Calculated properties

Task: estimate the DFT-PBE result for Co1 P1 Re1 [Pnma].
Answer: cell volume per atom 11.9 A^3/atom

Q: What does PET-OMat-S (machine-learned potential) give for TaNiSi [F-43m]?
A: The cell volume per atom is 15.1 A^3/atom.

Q: What does DFT-PBE give for B2 Co3 Ni1 [Fmm2]?
A: The cell volume per atom is 8.7 A^3/atom.

Q: What does revTPSS give for ZB indium phosphide?
A: The cell volume per atom is 25.9 A^3/atom.
Experiment gives it a volume of 25.27 Å³/atom (diffraction).

Task: estimate the PET-OMat-S (machine-learned potential) result for Sn3SiGe4 [P-43m].
Answer: cell volume per atom 27.8 A^3/atom

Task: estimate the TPSS result for monoclinic AlGaO3.
Answer: cell volume per atom 10.2 A^3/atom

Task: estimate the PBE+D3 result for CsGaS2-mC16.
Answer: cell volume per atom 32.1 A^3/atom
In the lab, it shows a volume of 30.83 Å³/atom (diffraction).

Q: What does DFT-PBE give for Ba1 Cl4 F4 Sr3 [I4mm]?
A: The cell volume per atom is 21.4 A^3/atom.

Q: What does rVV10 give for Al1 B1 N2 [P-6m2]?
A: The cell volume per atom is 11.9 A^3/atom.

Task: estimate the DFT-PBEsol result for lanthanum scandate [P21/m].
Answer: cell volume per atom 15.6 A^3/atom
In the lab, LaScO3 (Pnma) shows a volume of 13.31 Å³/atom (diffraction).

Task: estimate the PET-OMat-S (machine-learned potential) result for Fe4 Hf1 Zr1 [P-6m2].
Answer: cell volume per atom 14.2 A^3/atom

Q: What does revPBE+D3(BJ) give for Cd4 Se1 Te3 [P-43m]?
A: The cell volume per atom is 32.6 A^3/atom.